orthorhombic NbI$_{4}$ in Cmc2$_{1}$, #36; HSE06; calculated E$_{g}$^dir 1.07 eV
Lu6NiTl2 in Immm; r2SCAN; net magnetization 0.00 μB/atom
orthorhombic YRhGa in Pnma, #62; r2SCAN; bulk modulus B 118 GPa
orthorhombic TiAl$_{9}$ in Cmmm, #65; PBE; volume per atom 16.2 Å3/atom
tetragonal La$_{2}$Co$_{2}$O$_{3}$S$_{2}$ in I4/mmm, #139; r2SCAN; volume per atom 15.9 Å3/atom
monoclinic BaGaRuO$_{5}$ in C2/c, #15; r2SCAN; mass per unit volume 5.87 g/cm³; cohesive energy 5.13 eV per atom
monoclinic Al$_{2}$Se$_{3}$ in Cc, #9; HSEsol; calculated electronic band gap 2.90 eV; vs measured: band gap = 3.1 eV
cubic MnNi$_{3}$N in Pm-3m, #221; PBE; mass per unit volume 7.49 g/cm³; decomposition energy ΔE$_{d}$ (compound minus competing phases) 126 meV per atom; cohesive energy 4.68 eV per atom; total DOS at the Fermi energy 0.84 per eV per atom
orthorhombic LaRh$_{2}$Ga$_{3}$ in Cmmm, #65; PBE; E$_{f}$ -0.68 eV per atom
CuPt-ordered GaAlAs$_{2}$; r2SCANh; calculated electronic band gap 1.85 eV
OsOF3 in Aem2; r2SCAN; E$_{f}$ -1.74 eV per atom
monoclinic TaTe$_{2}$ in P2$_{1}$/m, #11; r2SCAN+rVV10; net magnetization 0.00 μB/atom
tetragonal SrCd$_{2}$Si$_{2}$ in I4/mmm, #139; PBEsol, at 300 K with vibrations; V(300 K) from PBEsol including phonons 22.20 Å3/atom
matlockite-type BaIF in P4/nmm, #129; r2SCAN+rVV10; E$_{f}$ -3.24 eV per atom
WTe2 in Pa-3; r2SCAN+rVV10; volume per atom 25.3 Å3/atom
CoMnSi2N4 in I-4; r2SCAN; volume per atom 10.3 Å3/atom